Simulation summary

1. Sc3AlO in Pm-3m, cubic: GGA-PBEsol B0 110 GPa
2. SrAu2GeS2Se2 in P1: SevenNet-0 (machine-learned potential) (remark: doubtful: it relaxed to a cell whose proportions differ from the given one's by over 8%) modulus of rigidity (Hill average) 3.21 GPa, VRH Young's modulus 8.33 GPa, frequency of the highest optical mode at Γ in the computed cell 321.4 cm⁻¹, energy relative to the C2 ordering -15.14 meV/atom, Poisson's ratio νH in the Hill approximation 0.298, longitudinal acoustic velocity (polycrystalline average) 1.460 km/s
3. MgZnTiO4 in Cm, monoclinic: WC (remark: doubtful: it includes the strain energy of another functional's geometry) formation energy from the elements -2.56 eV/atom
4. Co2TiSi2 in I4/mmm, tetragonal: r2SCAN meta-GGA volume per atom 12.6 Å³/atom
5. InN, +1.5% isotropic strain within the (0001) plane: GGA-PBEsol volume per atom 15.8 Å³/atom; vs measured: unstrained InN (P63mc): volume 15.39 Å³/atom (diffraction)
6. hcp Cu in P63/mmc, hexagonal, +1.5% isotropic strain within the (0001) plane: sX-LDA electronic density of states near the Fermi level (within about 0.2 eV) 0.225 states/eV per atom, avg. Fermi velocity vF 14.60 10⁵ m/s
7. CaPd3Si2 in P6/mmm, hexagonal: rMS-RPBEl formation energy from the elements -0.76 eV/atom
8. Sc5SnTe4 in I4/m, tetragonal: OFR2 electronic density of states near the Fermi level (within about 0.2 eV) 0.629 states/eV per atom
9. Al6Sb5As in Cm: PET-MAD-S 1.6 (machine-learned potential) formation energy from the elements -0.31 eV/atom
10. Ca2BiInS5 in Cmc21, orthorhombic, at 6 gigapascals: AM05 calculated electronic band gap 1.54 eV
11. β-MoGe2 in I4/mmm, tetragonal, +0.8% uniaxial deformation along [110]: MACE-MPA-0 (machine-learned potential) strain energy 0.987 meV/atom, stress along the uniaxial loading direction (positive for tension) 2.472 GPa
12. In3VO4 in Imm2: PET-OMAD-S (machine-learned potential) volume per atom 18.4 Å³/atom
13. rock-salt ZnO in Fm-3m, -1.5% uniaxial strain along [111]: HSEsol calculated electronic band gap 2.66 eV; vs measured: unstrained ZnO (hexagonal, P63mc): band gap 3.3 eV
14. WV3S2Se6 in P3m1, trigonal, using the WMo3S2Se6 cell parameters: MGGAC calculated electronic band gap 0.00 eV
15. EuSrTi2O6 in I-42m, at 6 GPa: PBEsol+SOC magnetic moment per atom 0.67 μ_B/atom
16. Re2S3Se in R3m, rhombohedral: r²SCAN+D3(BJ) electronic density of states near the Fermi level (within about 0.4 eV) 0.788 states/eV per atom